Calculated properties

PBEsol gives YCuSnSeS2 (Cc) a mean distance from S to its nearest neighbour of 2.311 Å and a mean distance from Se to its nearest neighbour of 2.453 Å.
r2SCAN predicts that orthorhombic iron diselenide (at a pressure of 4 GPa) has a volume of 16.0 Å³/atom. In experiments on FeSe2 (Pnnm) at ambient pressure, the volume is 16.48 Å³/atom (50 K, diffraction).
PET-MAD-S 1.6 (machine-learned potential) predicts that ordered Nb0.875Ta0.125 (I4/mmm) has a formation energy of 0.00 eV/atom.
HSE06 predicts that CuNbO3 (copper niobium oxide) (C2/m) (+2% (001) biaxial strain) has a computed band gap of 2.28 eV. In experiments on unstrained CuNbO3 (C2/m), the band gap is 2.0 eV.
HISS gives the Co-Ni-Pt-Ga compound Co4NiPtGa6 (I4/mmm) (at a pressure of 5 GPa) a density of states within about 0.4 eV of the Fermi level of 0.174 states/eV per atom.
EAM (force field) predicts that the Pd-Cu compound PdCu4 (I4/m) has a volume of 12.5 Å³/atom. As measured, PdCu4 (P42/m) has a volume of 12.44 Å³/atom (diffraction).
r2SCAN gives ordered GaP0.5As0.25Sb0.25 (Pmm2) a hole mass (harmonic mean over directions) of 0.170 m_e.
SG4 gives ordered MoGe0.5Si1.5 (C2) (in the unit cell of Ti2GeSi3) a density of states within about 0.2 eV of the Fermi level of 0.141 states/eV per atom.